compound; space group; case; method; remark; result; observed
GdZnSi; P-6m2; -; HISS; -; volume 20.1 Å³ per atom; -
Ta4ReTe10; Cm; +2% biaxial strain in the (001) plane; r²SCAN+rVV10; -; "lattice constant a 20.64 Å; lattice constant b 3.727 Å; lattice constant c 10.82 Å; density 8.773 g/cm³; mean distance to the nearest neighbour 2.756 Å; shortest distance from Re to its first shell of neighbours 2.689 Å"; -
BaCaCuZn4Ge3; P-4m2; -1.5% biaxial strain in the (001) plane; DFT (r2SCAN); -; strain normal to the (001) plane 1.401 %; -
MnNi2As; P4/mmm; -; MS-B86bl; -; net magnetic moment 0.05 μB per atom; -
CsOsF6; R-3m; -0.5% uniaxial strain along [1-100]; DFT-PBEsol; -; largest spin moment on one atom 2.074 μB; -
Cr3Ni5; Cmmm; -; PET-OMat-S (machine-learned potential); -; bulk modulus 164 GPa; -
C14H10Br2; P21/c; at 1.5 GPa; r²SCAN+D3(BJ); -; volume 10.1 Å³ per atom; C14H10Br2 (P21/c) at ambient pressure: volume 11.83 Å³/atom (293 K, diffraction)
AuCu4Mg3Zn; Fmm2; -; optB86b-vdW; doubtful: it includes the strain energy of another functional's geometry; formation energy -0.14 eV per atom; -
sinoite (disilicon dinitride oxide); -; +3.6% shear strain between [100] and [010]; TASK; -; hole mass (harmonic mean over directions) 2.125 m_e; -
Sc3Pd2Al3Ga; P-6; -; r²SCAN+SOC; -; volume 17.7 Å³ per atom; -
Cd4HgSe2Te3; R3m; +1.2% uniaxial strain along [11-20]; DFT-PBEsol; -; "energy relative to the unstrained cell 0.498 meV/atom; uniaxial stress, positive in tension 0.476 GPa"; -
CuAg5; Cmmm; -1.5% biaxial strain in the (001) plane; DFT (r2SCAN); -; "energy relative to the unstrained cell 2.601 meV/atom; mean in-plane stress, positive in tension -1.583 GPa"; -
Rb3TcO4; I-42m; +2% uniaxial strain along [100], other dimensions held; hybrid DFT (HSE06); -; "calculated smallest direct gap 2.561 eV; energy relative to the unstrained cell 1.431 meV/atom; uniaxial stress, positive in tension 1.245 GPa"; -
InGa7Se7S; P3m1; at 4.5 GPa; r²SCAN+D3(BJ); -; mean electron effective mass 0.35 electron masses; -
ScCu3P2; P-3m1; on the lattice of YCu3P2; r²SCAN+rVV10+SOC; -; calculated band gap 0.00 eV; -
Cd3Y3AgCuZn; P-6; -; hybrid DFT (HSE06); -; calculated band gap 0.00 eV; -
NiZr4N5; I4/m; -; MS0; -; "density of states within about 0.2 eV of the Fermi level 0.300 states/eV per atom; spin polarisation near the Fermi level -25.17 %; largest spin moment on one atom 1.452 μB"; -
W4Se5Te3; Cm; +1.2% uniaxial strain along [010]; rev-vdW-DF2; doubtful; mean electron effective mass 0.49 electron masses; -
BaSr2Ti3O9; P4/mmm; -; DFT-PBEsol; -; calculated smallest direct gap 2.064 eV; -
stumpflite (PtSb); -; -; DFT (r2SCAN); -; calculated band gap 0.00 eV; band gap 0 eV (B8_1, a metal, no gap)
Ca2Al3Ga5; Amm2; -; DFT (r2SCAN); -; density of states within about 0.2 eV of the Fermi level 0.216 states/eV per atom; -
MoAg2Co; Cmcm; on the lattice of MoIr2Co; DFT (LDA); -; density of states within about 0.2 eV of the Fermi level 1.095 states/eV per atom; -
MnIrZn4; Immm; -; hybrid DFT (HSE06); not the ground state; "density of states within about 0.2 eV of the Fermi level 0.169 states/eV per atom; spin polarisation near the Fermi level 27.00 %; largest spin moment on one atom 4.295 μB"; -
HfZr2C2; Immm; -; SevenNet-0 (machine-learned potential); -; volume 15.7 Å³ per atom; -
LaSbS; P4/nmm; -; vdW-DF-C09; doubtful; density of states within about 0.4 eV of the Fermi level 0.133 states/eV per atom; -
Ni2Pd2Au3In2; P-1; P-1 order with 43% unlike pairs; r²SCAN+rVV10; doubtful: it includes the strain energy of another functional's geometry; energy relative to the Cm order -17.75 meV/atom; -
InF (indium monofluoride); -; 2D sheet; DFT-PBEsol; -; electron affinity 3.01 eV; -
Ti3MoAl2; P-3m1; -1.5% uniaxial strain along [0001]; DFT (r2SCAN); -; "lattice constant a 4.491 Å; lattice constant c 5.429 Å; density 5.139 g/cm³; mean distance to the nearest neighbour 2.657 Å; shortest distance from Ti to its first shell of neighbours 2.628 Å; longest distance from Ti to its first shell of neighbours 3.246 Å"; -
Hf3Ru; Pm-3n; -; DFT-PBEsol; -; calculated band gap 0.00 eV; -
CdCN2 (cadmium cyanamide); R-3m; +3.6% shear strain between [11-20] and [0001]; HSE12; -; calculated band gap 3.96 eV; -
MgMn3SeSTe2; Cm; on the lattice of MgCd3SeSTe2; evGW@r²SCAN; -; calculated band gap 2.21 eV; -
SrGaTaO5; C2/c; -0.75% uniaxial strain along [010]; PET-OMat-S (machine-learned potential); -; volume 14.1 Å³ per atom; -